compound; space group; case; theory; remark; result; lab value
hafnium(IV) selenide (HfSe2); -; 2D form; optB86b-vdW; -; electron affinity χ 5.6 eV; -
ordered Ge0.5Sn0.5O2; Cmmm; (010) facet, 6.6-Å-thick slab; r²SCAN; -; electron affinity χ 6.1 eV; -
Al3BSb2As2; Pmm2; boron-site germanium, 1 out of 4; PET-OMat-S+D3(BJ) (machine-learned potential); -; ΔE_sub -1.2 eV; -
γ-tellurium(IV) oxide; -; -; WC; -; theoretical Eg^dir 3.064 eV; TeO2 (alpha-TeO2 (paratellurite), P41212): smallest direct gap = 3.79 eV (powder, diffuse reflectance spectroscopy)
hexagonal lanthanum oxysulphide; -; (10-11) facet, 12.4-Å-thick slab; LDA; -; E_vac − E_VBM 5.0 eV; -
Zr3CN2; P-3m1; neutral vacant carbon site, 24-atom supercell; PBE; -; near-Fermi-level density of states (DOS, window half-width ≈ 0.4 eV) 0.297 states/eV per atom; -
AuCuSn8; C222; (100) surface, 10.0 Å film; PBE; -; work function 4.2 eV; -
Cd2I3Cl; R-3m; sheet, 1 layer; HSE06@PBE; -; theoretical Eg 3.1 eV; -
Be8SbTe7; Fmm2; short dopant–dopant distance; PBE+D3(BJ); doubtful: it includes the strain energy of another functional's geometry; binding energy Eb of the defect pair (negative for attraction) -0.055 eV; -
half-Heusler CoTaSb; -; (110) facet, 4.2-Å-thick slab; PBE; -; "near-Fermi-level density of states (DOS, window half-width ≈ 0.2 eV) 0.655 states/eV per atom; spin polarisation of the electronic states near the Fermi level 6.81 %; largest local spin magnetic moment μ_spin 0.393 μ_B"; -
ordered CdS0.6Se0.2Te0.2; R3m; (11-20) facet, 4.2-Å-thick slab; PBEsol; -; "avg. NN distance rNN 2.506 angstrom; film thickness (nucleus to nucleus) 3.206 angstrom; separation of the closest pair of atoms 2.446 angstrom"; -
Cd2SeS; Pmn21; (100) surface, 4.3 Å film; revTPSS; -; E_vac − E_VBM 5.9 eV; -
ordered Cd0.5Zn0.5Al2O4; F-43m; aluminum-site germanium, Ge doping level: 12.5%; WC; -; "theoretical largest spacing between adjacent energy levels near the Fermi level 2.057 eV; theoretical energy of the lowest unoccupied state relative to the highest occupied state 0.000 eV"; -
ordered Mg0.2Zn0.8Te; Cm; neutral vacant tellurium site (site 3 of 5), 30-atom supercell; PBE+D4; -; "theoretical largest spacing between adjacent energy levels near the Fermi level 1.351 eV; theoretical energy of the lowest unoccupied state relative to the highest occupied state 1.351 eV"; -
ordered Hf0.5Zr0.5N; P-6m2; neutral vacant hafnium site, 36-atom supercell; PBEsol; -; near-Fermi-level density of states (DOS, window half-width ≈ 0.4 eV) 0.264 states/eV per atom; -
AlAg; P-6m2; (11-20) facet, 8.9-Å-thick slab; MACE-MPA-0 (machine-learned potential); -; specific surface energy 0.8 J/m²; -